First-principles data

Compound & Symmetry & Functional & Volume [Å³/atom] & measured \\
\hline
InSbO₃ & R3m, no. 160 & r2SCAN+rVV10 & 15.5 & - \\
MgAlSb & P3̄m1, no. 164 & r2SCAN+rVV10 & 24.8 & - \\
V₃NiSb₅ & P1, no. 1 & r2SCAN+rVV10 & 20.8 & - \\
Ni₃RuSb₃ & P2₁, no. 4 & r2SCAN+rVV10 & 16.2 & - \\
Fr₃NiFe₂O₆ & P3̄, no. 147 & r2SCAN+U & 19.2 & - \\
VO₂ & C2/c, no. 15 & r2SCAN meta-GGA & 11.8 & VO2 (P21/c): volume = 9.84 Å³/atom (diffraction) \\
CuHfVO₅ & C2/m, no. 12 & r2SCAN meta-GGA & 13.9 & - \\
Zn₂GeS₄ & I4̄, no. 82 & r2SCAN meta-GGA & 20.7 & - \\
Zr5TiN2 & Pmma & r2SCAN meta-GGA & 17.4 & - \\
VWCu2 & P21/m & r2SCAN meta-GGA & 13.1 & - \\
Ni₃BIO₈ & R3̄m, no. 166 & r2SCAN+U & 12.2 & - \\
RhTiS₃ & P2₁/c, no. 14 & r2SCAN+rVV10 & 16.5 & - \\